DFT results

Q: What does DFT-r2SCAN give for LaNd5N6 (space group C2/m)?
A: The volume is 17 Å³ per atom.

Task: estimate the DFT-r2SCAN result for Sc5ZrNi6 (space group Cmmm).
Answer: volume 16 Å³ per atom

Q: What does r2SCAN+rVV10 give for orthorhombic tellurium(VI) fluoride?
A: The volume is 14 Å³ per atom.

Task: estimate the DFT-r2SCAN result for CrRh5Zn4 (space group No. 123).
Answer: volume 13 Å³ per atom

Task: estimate the r2SCAN+rVV10 result for Sr2Cu2Cl7 (space group No. 12).
Answer: volume 29 Å³ per atom

Task: estimate the r2SCAN+rVV10 result for CsAg2Br3 (space group Cmcm).
Answer: volume 33 Å³ per atom

Task: estimate the DFT-r2SCAN result for LiGaCl3 (space group No. 62).
Answer: volume 23 Å³ per atom
In the lab, it shows a volume of 22.58 Å³/atom (diffraction).

Task: estimate the r2SCAN+rVV10 result for CsLaFeZr6Cl18 (space group No. 163).
Answer: volume 27 Å³ per atom
Experimentally, it has a volume of 27.32 Å³/atom (diffraction).

Q: What does DFT-r2SCAN give for YbNi2Zn3 (space group No. 191)?
A: The volume is 15 Å³ per atom.

Q: What does DFT-r2SCAN give for CsLiHfF6 (space group No. 163)?
A: The volume is 18 Å³ per atom.

Q: What does r2SCAN+rVV10 give for AgTe (space group No. 12)?
A: The volume is 25 Å³ per atom.
In experiments on AgTe (Pnma), the volume is 25.74 Å³/atom (diffraction).

Q: What does DFT-r2SCAN give for MgCrB14 (space group No. 74)?
A: The volume is 8 Å³ per atom.